Simulation summary

According to SevenNet-l3i5 (machine-learned potential), perovskite KUO3 has a volume of 16 A^3/atom.
According to DFT-LDA, trigonal Ti2Co4Al3 (space group P-3m1) has an average DOS within approximately ±0.4 eV of the Fermi level of 0.891 states/eV per atom and a highest spin moment of any atom of 0.000 μB.
According to HSE, tetragonal Ga2S2Te (space group I41md) has a theoretical largest energy gap near the Fermi level of 3.046 eV and a theoretical HOMO-LUMO gap of 3.046 eV.
According to v2-sregTM, monoclinic In5Ga2P6As (space group Cm) has a theoretical largest energy gap near the Fermi level of 0.964 eV and a theoretical HOMO-LUMO gap of 0.964 eV.
At the PET-OMAD-S (machine-learned potential) level, a neutral Se-on-Ga antisite in In2GaTe2Se (space group I4mm) (30-atom cell, from the pure elements) shows a defect formation energy of 0.6 eV.
According to MACE-MPA-0 (machine-learned potential), Ru substituting for Co in Mn6FeCo (space group P4/mmm) (1 in 4) has a ΔE_sub of 0.3 eV.
At the GGA-PBEsol level, tetragonal HfZr3W4Ag4 (space group I4mm) shows a theoretical band gap of 0.0 eV.
According to GGA-PBEsol, a hexagonal Zr6VGa2(10-10) slab (space group P-62m) (slab thickness = 13.0 Å) has a theoretical band gap of 0.0 eV.
According to r²SCAN, monoclinic Rh2CoSe6 (space group C2/m) has a length of lattice vector a of 18.45 Å, a b lattice parameter of 3.666 Å, a c of 4.921 Å, a mass per unit volume of 7.372 g/cm^3, an average nearest-neighbor distance of 2.426 Å and a β angle of the conventional unit cell of 90.13 °.
At the GGA-PBEsol level, Ca2PtAu (space group P4/mmm) (remark: doubtful) shows an average DOS within approximately ±0.2 eV of the Fermi level of 0.412 states/eV per atom.
According to r2SCAN+D3(BJ)-ATM, the (110) surface of Rh2ZnGe (space group Fm-3m) (6.3 Å film) has a work function φ of 4.8 eV.
At the r²SCAN level, monoclinic MgCo3O6 (space group C2/m) shows a length of lattice vector a of 4.829 Å, a b lattice parameter of 8.340 Å and a c of 5.071 Å.
According to rev-vdW-DF2, a trigonal Ru3CuAl2(10-10) slab (space group P-3m1) (slab thickness = 7.3 Å) has an average DOS within approximately ±0.2 eV of the Fermi level of 0.739 states/eV per atom.
According to HSEsol, a monoclinic Sr2SnS3(001) slab (space group C2/c) (slab thickness = 11.9 Å) (remark: doubtful: it includes the strain energy of another functional's geometry) has a surface energy of 0.4 J m-2.
According to EAM (force field), an orthorhombic Co4Ni3(110) slab (space group Immm) (slab thickness = 6.0 Å) has a surface energy of 2.8 J m-2.
According to HSE06+D3(BJ), a neutral sulfur vacancy (V_S) (site 3 of 6) in monoclinic SnPtS3Te (space group Cm) (24-atom cell, chemical potentials of the pure elements) (remark: doubtful: it includes the strain energy of another functional's geometry) has a defect formation energy of 2.2 eV.
According to HSE, a (100) film of PdAu4Ag3 (about 10 Å thick ({110} on the underlying tetragonal axes), with Cu for the outermost Ag) has a work function φ of 4.8 eV.
According to GW (G0W0 from r2SCAN), N substituting for O (site 4 of 8) in Hf3TiO8 (space group Pm) (1 in 32) has a theoretical largest energy gap near the Fermi level of 1.951 eV and a theoretical HOMO-LUMO gap of 1.951 eV.
According to r2SCAN+rVV10, orthorhombic LaCo2Ga5 (space group Immm) has an E_form of -0.4 eV per atom.
According to r²SCAN, an arsenic-on-phosphorus substitution (As_P) in hexagonal Tl3PO4 (space group P63) (site fraction 1/4) (remark: doubtful) has a ΔE_sub of 3.9 eV.
According to rVV10, a tetragonal Zr4CN3(110) slab (space group P4/mmm) (slab thickness = 6.9 Å) has a work function φ of 2.7 eV.
At the TM level, an orthorhombic CaZnO2(001) slab (space group Pnma) (slab thickness = 16.0 Å) shows a theoretical band gap of 1.5 eV.
According to HSE, Ca2PtPd (space group Fm-3m) has an average DOS within approximately ±0.4 eV of the Fermi level of 0.217 states/eV per atom.
At the GGA-PBEsol level, Ag2AuNTe4 (space group P-421m) shows an E_form of 0.4 eV per atom.
According to r²SCAN, a neutral O vacancy (4-fold site) in CaFeO3 (space group Pnma) (40-atom cell) has an average outward displacement of the defect's nearest neighbors of 0.112 Å and a maximum displacement of a host atom from its unrelaxed position of 0.149 Å.
At the HSE level, an orthorhombic MoAs2(110) slab (space group Cmc21) (slab thickness = 9.3 Å) shows a work function φ of 4.9 eV.
At the vdW-DF level, a cubic CaLaInGa(110) slab (space group F-43m) (slab thickness = 8.0 Å) shows a theoretical band gap of 0.0 eV.
According to SevenNet-0 (machine-learned potential), a neutral Ta-on-Nb antisite (site 2 of 2) in TaNb2MoS8 (space group Cm) (24-atom cell, from the pure elements) (remark: doubtful: it includes the strain energy of another functional's geometry) has a defect formation energy of -0.2 eV.
At the GGA-PBEsol level, monoclinic CsZnBr3 (space group C2/m) shows a K_0 of 9 GPa.
According to SevenNet-l3i5+D3(BJ) (machine-learned potential), triclinic NbSe2Cl2 (space group P-1) has a volume of 23 A^3/atom. Experiment gives it a volume of 23.68 Å³/atom (diffraction).
At the HSE03 level, tetragonal SmCu2Sn2 (space group P4/nmm) shows an average DOS within approximately ±0.2 eV of the Fermi level of 0.514 states/eV per atom, an electron spin polarization in an energy window around E_F of 18.23 % and a highest spin moment of any atom of 5.848 μB.
At the HSE level, a tetragonal HfGeS(100) slab (space group P4/nmm) (slab thickness = 3.6 Å) shows an average DOS within approximately ±0.2 eV of the Fermi level of 0.425 states/eV per atom.